## barium bromoiodide (Pnma)
HSE results
calculated E$_{gap}$: 4.4 eV
experiment: optical gap 5.3 eV (78 K)

## BaPtSbF (P4/nmm)
r²SCAN results
formation energy from the elements: -2.1 eV per atom

## Na2CdS2 (C2/c)
r²SCAN results
mass per unit volume: 3.05 g/cm^3
E$_{coh}$: 2.91 eV per atom

## Na4ICl3 (P63/mmc)
GGA-PBE results
formation energy from the elements: -1.6 eV per atom

## K3 Na1 O12 Tc2 W2 (I-42d)
r2SCAN+rVV10, averaged at 300 K results
⟨m$_{h}$*⟩: 1.38 m₀

## Bi2 Ca3 I6 (R-3m)
r2SCAN+rVV10 results
formation energy from the elements: -1.5 eV per atom

## defect chalcopyrite CdGa2S4 (I-4)
HSE results
calculated E$_{gap}$: 3.3 eV
experiment: band gap 3.44 eV (defect chalcopyrite, 298 K)

## Na2FeRhO4 (R-3m)
r2SCAN+U results
formation energy from the elements: -1.6 eV per atom